Calculated properties

When NbO(PO4) [C2] is calculated with derived from G0W0 with the Bethe-Salpeter equation (from r²SCAN), the theoretical optical bandgap mismatch relative to a target of 3.9 eV is 0.41 eV. We ran HSEsol on CsK2Cd3As3 [P-62m] and found that its average volume per atom is 31.3 Å^3/atom. When Mg2SnSiP4 [I-4] is calculated with r²SCANh, the ΔHf is -0.48 eV/atom. We ran G0W0 from r²SCAN on NbSeBr [R3m] (start: r²SCAN) and found that its minimum direct gap from r²SCAN-based G₀W₀ is 0.95 eV and its r2SCAN-based G0W0 direct–fundamental gap difference is 0.03 eV. We ran DFT-PBE on CaFe2P2 [I4/mmm] and found that its theoretical band gap Eg is 0.00 eV. We ran r²SCAN+rVV10 on Tl2MnSe2 [C2/m] and found that its average volume per atom is 28.0 Å^3/atom. We ran DFT-PBEsol on SrPd2Ge2 [I4/mmm] and found that its average volume per atom is 19.4 Å^3/atom. Measurements on ZnAl2Se4 (I-4) find a volume of 23.58 Å³/atom (diffraction). When ZnAl2Se4 [I-4] is calculated with DFT-HSE06, the average volume per atom is 24.4 Å^3/atom. When TlV5S8 [Cm] is calculated with DFT-r2SCAN, the magnetic moment is 0.14 μB per atom. When 2H-YCuO2 [P63/mmc] is calculated with DFT-r2SCAN, the theoretical density is 5.00 g/cm3, the signed distance to the hull of all other phases (positive above) is 17 meV atom⁻¹ and the cohesive energy is 6.02 eV/atom. We ran DFT-r2SCAN on Cu4NiO5 [C2/m] and found that its theoretical density is 6.67 g/cm3, its signed distance to the hull of all other phases (positive above) is 111 meV atom⁻¹ and its cohesive energy is 4.17 eV/atom. When MgZn2P2 [R3m] is calculated with DFT-r2SCAN, the theoretical Eg (direct) is 1.76 eV. We ran DFT-r2SCAN on CsAgCl2 [Pa-3] and found that its ΔHf is -1.39 eV/atom. We ran DFT-PBEsol on Lu2MnPt2 [Immm] and found that its theoretical density is 13.74 g/cm3 and its density of states at the Fermi level is 0.70 per eV per atom. We ran DFT-PBE on Be3As2 [P-4m2] and found that its magnetic moment is 0.00 μB per atom. We ran r²SCAN+rVV10 on InAlTe2 [I4/mcm] and found that its theoretical density is 5.44 g/cm3, its signed distance to the hull of all other phases (positive above) is -9 meV atom⁻¹ and its cohesive energy is 3.30 eV/atom. When Mn3Fe2Se6 [C2] is calculated with DFT-r2SCAN, the theoretical density is 4.61 g/cm3 and the cohesive energy is 3.77 eV/atom. We ran DFT-r2SCAN on Li5CuSe3 [Imm2] and found that its ΔHf is -1.20 eV/atom. We ran DFT-r2SCAN on Na2MoPdAs2 [P21/m] and found that its theoretical band gap Eg is 0.00 eV. When MgZn2N2 [P-3m1] is calculated with DD-RSH-CAM with spin-orbit coupling, the theoretical band gap Eg is 1.63 eV. When HeCoF3 [I4/mcm] is calculated with DFT-HSE06, the theoretical band gap Eg is 4.07 eV. When VMoNF5 [Pc] is calculated with r²SCAN+rVV10, the average volume per atom is 12.9 Å^3/atom. We ran r²SCAN+U on iron trifluoride [Pnma] and found that its magnetic moment is 0.00 μB per atom. When TlGeTe2 [C2/c] is calculated with r²SCAN+rVV10, the ΔHf is -0.18 eV/atom. We ran HSE06+D3 on CNBr3 [Pnma] and found that its theoretical Eg (direct) is 4.76 eV and its theoretical density is 3.21 g/cm3. When MgMnVTe3 [R3m] is calculated with r²SCAN+rVV10, the ΔHf is -0.65 eV/atom. When U2BN [Cmcm] is calculated with DFT-r2SCAN, the ΔHf is -0.76 eV/atom. We ran DFT-r2SCAN on RbRuI3 [P63/mmc] and found that its theoretical band gap Eg is 0.80 eV. When antimony selenobromide [Pnma] is calculated with r²SCAN+rVV10, the average volume per atom is 28.9 Å^3/atom. We ran r²SCAN+U on ScCrO2 [R-3m] and found that its B0 is 141 GPa. When Cu2ZrCl6 [P-3] is calculated with HSE06+D3, the average volume per atom is 22.4 Å^3/atom. When Rb2NiMnCl6 [P4/mmm] is calculated with r²SCAN+U+rVV10 fit to orders, Monte Carlo, the antiferromagnetic ordering temperature T_N by total-energy mapping is 232 K.